DFT results

[PET-OMat-S (machine-learned potential)] Hf-Ta-W compound HfTa5W6 (Immm) (remark: without LO-TO splitting): highest-frequency Γ mode without LO–TO splitting = 183 cm-1
[HSE06] Mg-Ti-Pd compound MgTi2Pd9 (P4/mmm), neutral point defect Mg_Pd (site 4 of 4), 48-atom supercell: DOS within ~0.4 eV of E_F = 0.257 states/eV per atom
[r2SCAN] TaNb2C3 (tantalum niobium carbide) (C2/m), point defect P_C (site 1 of 2), on 1 of 18 sublattice sites: DOS within ~0.4 eV of E_F = 0.338 states/eV per atom
[PBEsol+DMFT] Hf-V-Au compound HfVAu4 (P4/mmm): highest long-lived on-site d-electron moment in the paramagnetic (PM) phase = 2.590 μB, largest instantaneous d-shell moment m_inst = 2.975 μB
[r2SCAN] ordered CdSe0.5Te0.5 (Pmn21), point defect I_Te, 25% I doping: cell length a = 4.552 Å, b = 9.066 Å, lattice constant c = 6.405 Å, average distance from the impurity site to the 4 nearest atoms = 3.085 Å, change in average atomic volume = 3.476 %
[MACE-MPA-0 (machine-learned potential)] Zr-Co-Ga compound ZrCoGa2 (Cmcm): VRH shear modulus G = 65.54 GPa, E_VRH = 169.0 GPa, VRH Poisson's ratio = 0.290, longitudinal wave velocity of the polycrystalline aggregate = 5.318 km s⁻¹, speed of sound (shear waves, polycrystal) = 2.894 km s⁻¹, Debye temperature from elastic constants = 386.6 K
[PBEsol] Ge7Si2Sn3 (C2), neutral point defect V_Sn (next to 3 Ge and 1 Sn), 36-atom supercell: DOS within ~0.4 eV of E_F = 0.199 states/eV per atom
[PBEsol] Pt-Ag-Bi compound PtAgBi6 (R-3) (remark: without LO-TO splitting): highest-frequency Γ mode without LO–TO splitting = 137 cm-1
[HSE06] ordered Ta0.875Nb0.125N (P-6m2): DOS within ~0.4 eV of E_F = 0.118 states/eV per atom, mixing energy relative to NbN and TaN in the P63/mmc structure = -2.579 meV per atom
[HSE06] Sc-Ir-Co-Ni compound Sc4IrCoNi2 (R-3m), (11-20)-oriented surface, film 6.6 angstroms in thickness: theoretical band gap = 0.00 eV
[TM] monoclinic wolframite scandium orthoniobate, point defect Ba_Sc, on 1 of 4 sublattice sites: theoretical maximum gap around the Fermi energy = 2.532 eV, theoretical occupied-unoccupied gap = 0.607 eV [measured: undoped ScNbO4 (monoclinic wolframite-type, P2/c): band gap = 4.8 eV (powder, UV-vis diffuse reflectance)]
[SG4] Sc-Au-Ga compound Sc3Au2Ga4 (C2/m) (remark: doubtful: it includes the strain energy of another functional's geometry): formation energy from the elements = -0.73 eV atom⁻¹